[optB88-vdW] fcc Cu: lattice constant a = 3.629 Å [measured: a = 3.61 Å (fcc, 298 K)]
[optB88-vdW] RuGa2 (space group Fddd): lattice constant a = 4.791 Å, lattice constant b = 8.310 Å, lattice constant c = 8.742 Å [measured: a = 8.19, c = 8.712 Å (orthorhombic TiSi2 type, ceramic, powder XRD, on the paper's own axes)]
[HSEsol] L21 Co2TiSi: lattice constant a = 5.677 Å [measured: a = 5.744 Å (powder XRD)]
[r2SCAN0] α-CoI2 (space group P-3m1): lattice constant a = 4.073 Å, lattice constant c = 6.969 Å [measured: a = 3.968, c = 6.663 Å (CdI2 type)]
[rVV10] cubic ScN: lattice constant a = 4.530 Å [measured: a = 4.5 Å (diffraction)]
[DFT-PBEsol] orthorhombic PbHfO3 (space group Pbam): lattice constant a = 5.840 Å, lattice constant b = 11.696 Å, lattice constant c = 8.153 Å [measured: a = 5.84, b = 11.7, c = 8.19 Å (single crystal, 295 K, single-crystal X-ray diffraction, on the paper's own axes)]
[r2SCAN+rVV10] Zn2Mo3O8 (space group P63mc): lattice constant a = 5.749 Å, lattice constant c = 9.878 Å [measured: a = 5.784, c = 9.9 Å (single crystal, single-crystal X-ray diffraction)]
[PBE0] wurtzite MgTe (space group P63mc): lattice constant a = 4.583 Å, lattice constant c = 7.430 Å [measured: a = 4.54, c = 7.39 Å (wurtzite, 298 K)]
[BEEF-vdW] layered LiVO2: lattice constant a = 2.893 Å, lattice constant c = 14.855 Å [measured: a = 2.84, c = 14.7 Å (α-NaFeO2 type)]
[revPBE] LuSi (space group Cmcm): lattice constant a = 4.178 Å, lattice constant b = 10.339 Å, lattice constant c = 3.779 Å [measured: a = 4.15, c = 3.75 Å (on the paper's own axes)]
[r2SCANh] LuN (space group Fm-3m): lattice constant a = 4.742 Å [measured: a = 4.753 Å (NaCl type)]
[DFT-PBE] CoSb3 (space group Im-3): lattice constant a = 9.119 Å [measured: a = 9.039 Å]
[optB88-vdW] CuF (space group F-43m): lattice constant a = 4.842 Å
[PBE+D3] alunite (KAl3(SO4)2(OH)6): lattice constant a = 7.019 Å, lattice constant c = 17.198 Å [measured: a = 6.97, c = 17.38 Å (alunite)]
[HSE06+D3] AgPd(IO3)3 (space group P-1): lattice constant a = 7.149 Å, lattice constant b = 7.985 Å, lattice constant c = 8.599 Å, cell angle α = 62.86 degrees, cell angle β = 76.21 degrees, cell angle γ = 82.14 degrees
[PBE+D3] trigonal Li2ZrF6: lattice constant a = 4.996 Å, lattice constant c = 4.665 Å [measured: a = 4.973, c = 4.658 Å (hexagonal)]
[vdW-DF2] NdB6 (space group Pm-3m): lattice constant a = 4.168 Å [measured: a = 4.128 Å (cubic)]
[r2SCAN+D4] SrGa2S4 (space group Fddd): lattice constant a = 12.208 Å, lattice constant b = 20.505 Å, lattice constant c = 20.845 Å [measured: a = 12.222, b = 20.501, c = 20.843 Å (orthorhombic layered, single crystal, 293 K, Fddd setting, single-crystal XRD, on the paper's own axes)]
[DFT (LDA)] empressite (AgTe) (remark: it relaxed far from the starting structure): lattice constant a = 19.350 Å, lattice constant b = 8.778 Å, lattice constant c = 4.610 Å [measured: a = 20.1, b = 8.882, c = 4.614 Å (diffraction, on the paper's own axes)]
[DFT-r2SCAN] Sr4V2O4(Se2O5)(SeO3)4 (space group Fdd2): lattice constant a = 12.150 Å, lattice constant b = 25.342 Å, lattice constant c = 12.896 Å [measured: a = 12.158, b = 25.161, c = 12.859 Å (296 K, diffraction, on the paper's own axes)]
[DFT-PBEsol] La3CuGeSe7 (space group P63): lattice constant a = 10.631 Å, lattice constant c = 6.080 Å [measured: a = 10.725 Å (hexagonal)]
[optB88-vdW] Na2SO3 (space group P-3): lattice constant a = 5.474 Å, lattice constant c = 6.067 Å [measured: a = 5.459, c = 6.179 Å (single crystal, X-ray diffraction)]
[r2SCANh] GdB6 (space group Pm-3m): lattice constant a = 4.095 Å [measured: a = 4.108 Å (cubic, CsCl type)]
[BEEF-vdW] Li2In2SiSe6 (space group Cc): lattice constant a = 12.936 Å, lattice constant b = 7.514 Å, lattice constant c = 12.888 Å, cell angle β = 109.87 degrees [measured: a = 12.621, b = 7.379, c = 12.58 Å (single crystal, 296 K, single-crystal diffraction, on the paper's own axes)]